When NbV$_{2}$TiO$_{8}$ in Cmmm, No. 65 is calculated with r2SCAN, the longest Ti bond length in the first coordination shell is 1.954 Å. When Ag3Cu3Sn2 in P-6m2 (-2.4% uniaxial strain along [1-100]) is calculated with PBEsol, the mean atomic volume is 16.1 Å³/atom. We ran LDA on Pt$_{3}$Pd$_{3}$Si$_{2}$ in Pmmm, No. 47 and found that its heat of formation is -0.47 eV/atom. We ran PBE on CdHgBe3Se5 in Imm2 (+2.4% uniaxial strain along [100]) and found that its longest Hg bond length in the first coordination shell is 2.673 Å and its average lateral strain is -0.603 %. We ran PBEsol on AlIn$_{5}$P$_{4}$As$_{2}$ in Cm, No. 8 ((001) biaxial strain, ε = +2%) and found that its longest As bond length in the first coordination shell is 2.639 Å and its relative change in the (001) interplanar spacing is -1.178 %. We ran PW91 on CoWP in Pnma (+1% uniaxial strain along [010]) and found that its mean atomic volume is 12.4 Å³/atom. When rutile-type RhO$_{2}$ (+0.75% strain applied along the [110] axis) is calculated with r2SCAN, the N(E) within ~0.2 eV of E$_{F}$ is 0.599 states/eV per atom. We ran LDA on Al$_{6}$PAs$_{2}$Sb$_{3}$ in P3m1, No. 156 ((0001)-plane biaxial strain: +2.25%, cell clamped out of plane) and found that its effective mass of electrons is 0.21 mₑ. We ran PBE on Zn$_{2}$MnS$_{3}$ in I$\bar{4}$m2, No. 119 (remark: doubtful: it includes the strain energy of another functional's geometry) and found that its heat of formation is -0.84 eV/atom. When Sn$_{2}$Cu$_{9}$Au in P3m1, No. 156 is calculated with SevenNet-l3i5 (machine-learned potential), the mean atomic volume is 14.9 Å³/atom. We ran AM05 on B1 InN and found that its mean atomic volume is 12.5 Å³/atom. Experimentally, InN (P63mc) has a volume of 15.39 Å³/atom (diffraction). When TaLi$_{2}$SbO$_{6}$ in R3, No. 146 is calculated with PBEsol, the mean atomic volume is 10.4 Å³/atom. When AlB$_{5}$As$_{6}$ in Amm2, No. 38 (at a pressure of 0.5 GPa) is calculated with PBE+D3(BJ) (remark: doubtful), the N(E) within ~0.4 eV of E$_{F}$ is 0.078 states/eV per atom. We ran PET-OMat-S (machine-learned potential) on Cu$_{5}$S$_{3}$Se$_{2}$ in R3m, No. 160 and found that its lowest zone-center optical phonon frequency (negative if imaginary) is 29.34 cm⁻¹. When NbTaLi$_{2}$O$_{6}$ in R3, No. 146 ((0001) biaxial strain, ε = -1.5%) is calculated with PBE (remark: doubtful), the effective mass of electrons is 2.42 mₑ. We ran BLYP on Sn$_{2}$Ni$_{2}$CuAg$_{3}$ in P$\bar{4}$m2, No. 115 (+0.8% strain applied along the [100] axis) and found that its N(E) within ~0.2 eV of E$_{F}$ is 0.444 states/eV per atom.